Calculated properties

We ran HSE on Cr2Ca3Si3O12 (Ia-3d) and found that its formation energy from the elements is -2.96 eV atom⁻¹. Experiment gives it a formation enthalpy of -6034.6 kJ/mol (uvarovite, 298 K). When WCl4 (C2/m) is calculated with optB88-vdW, the formation energy from the elements is -1.10 eV atom⁻¹. In experiments on it, the formation enthalpy is -443.1 kJ/mol (298 K). We ran PET-OMat (a learned potential that was trained on PBE), at its own relaxed structure and not DFT's on AgTi2 (I4/mmm) and found that its formation energy from the elements is -0.08 eV atom⁻¹. Measurements on it find a formation enthalpy of -6.901 kJ/mol (powder, direct synthesis calorimetry). We ran r²SCAN on Cs2NaBiCl6 (Fm-3m) and found that its formation energy from the elements is -1.88 eV atom⁻¹. When tetragonal MoSi2 is calculated with RPBE, the formation energy from the elements is -0.46 eV atom⁻¹. Experiment gives it a formation enthalpy of -131.5 kJ/mol (tetragonal). When Bi7O5F11 (C2) is calculated with optB86b-vdW, the formation energy from the elements is -2.17 eV atom⁻¹. We ran revTPSS on OsO4 (C2/c) and found that its formation energy from the elements is -0.86 eV atom⁻¹. Measurements on it find a formation enthalpy of -94.2 kcal/mol, or -0.817 eV/atom (yellow, 298 K). We ran vdW-DF2 on ZrI3 (Pmmn) and found that its formation energy from the elements is -0.97 eV atom⁻¹. Experiment gives ZrI3 (phase not stated) a formation enthalpy of -397.48 kJ/mol, or -1.0299 eV/atom (298 K). When Ca4PrO10B3 (Cm) is calculated with r2SCAN0, the formation energy from the elements is -3.24 eV atom⁻¹. We ran PBE+D3 on TlCl (Pm-3m) (remark: D3 may have made this false) and found that its formation energy from the elements is -1.11 eV atom⁻¹. As measured, it has a formation enthalpy of -49.37 kcal/mol (298 K). We ran RPBE on famatinite-type Cu3SbSe4 and found that its formation energy from the elements is -0.15 eV atom⁻¹. Experimentally, it has a formation enthalpy of -178.6 kJ/mol (powder, 298 K, EMF). We ran optB86b-vdW on 1T-VSe2 and found that its formation energy from the elements is -0.71 eV atom⁻¹. We ran HSE on Fe7C3 (Pnma) (remark: it relaxed far from the starting structure) and found that its formation energy from the elements is 0.34 eV atom⁻¹. We ran rev-vdW-DF2 on TiOBr (Pmmn) and found that its formation energy from the elements is -2.25 eV atom⁻¹. When cubic SiP2 is calculated with AM05, the formation energy from the elements is -0.22 eV atom⁻¹. When antifluorite Na2Se is calculated with rev-vdW-DF2, the formation energy from the elements is -1.09 eV atom⁻¹. Experimentally, it has a formation enthalpy of -343.2 kJ/mol.